Computed values

formula, symmetry, system, theory, result, experiment
GaAlAg4Y6, "C2/m, no. 12", ε_biax = +1.6% in the (010) plane, DFT (r2SCAN), volume 24.1 Å^3/atom, -
Zn2InAs2, I4/mmm, -, hybrid DFT (HSE06), ΔEf -0.06 eV per atom, -
ZnMnAgAsTe4, "I-4, no. 82", -, BEEF-vdW, average electron effective mass 2.18 m_0, -
HgI, "I4/mmm, no. 139", ε_biax = -2% in the (001) plane, r²SCAN+D3(BJ), volume 34.6 Å^3/atom, "unstrained HgI (I4/mmm): volume = 34.92 Å³/atom (150 K, diffraction)"